| Crystal | Space group | Functional | Result | experiment |
|---|---|---|---|---|
| CuSe₃V | Pnma, no. 62 | HSE06 | theoretical bandgap energy 0.00 eV | - |
| Al₃Ir₃Si₄ | Im3̄m, no. 229 | PBE | ΔE_f -0.64 eV atom⁻¹ | - |
| Sr2NiRhO6 | R-3 | r²SCAN+U | maximum on-site magnetic moment 1.64 μB; saturation magnetization 0.00 T; energy of the lowest non-ferromagnetic order relative to the ferromagnetic state -8 meV per magnetic atom | - |
| LaBC5 | Cmcm | r2SCAN | modulus of rigidity (G) 78 GPa; Young's modulus of elasticity 201 GPa | - |
| HMnO₄P | Cm, no. 8 | r²SCAN+U | theoretical density 2.95 g/cm^3; E_hull (compound itself excluded from the hull) 30 meV/atom | - |
| PaS₃Tl | Fd3̄m, no. 227 | r²SCAN+rVV10 | theoretical bandgap energy 1.42 eV | - |
| NbS₃Tl | Pnma, no. 62 | r²SCAN+rVV10 | theoretical bandgap energy 0.51 eV | - |
| BeCrTe₂Ti₄ | I4/mcm, no. 140 | r2SCAN | modulus of rigidity (G) 60 GPa; Young's modulus of elasticity 152 GPa | - |
| ZrCu4In | F-43m | PBE | magnetic moment 0.00 μ_B/atom | - |
| TlInSe₂ (thallium indium diselenide) | I4̄m2, no. 119 | HSEsol | volume per atom 28.2 A^3/atom | TlInSe2 (I4/mcm): volume 27.90 Å³/atom (diffraction) |
| ordered BaHg₀.₅Cd₀.₅Te₂ | I4̄2m, no. 121 | r2SCAN | volume per atom 33.9 A^3/atom | - |
| CoF₆KRb₂ | Immm, no. 71 | r²SCAN+U | ΔE_f -2.75 eV atom⁻¹ | - |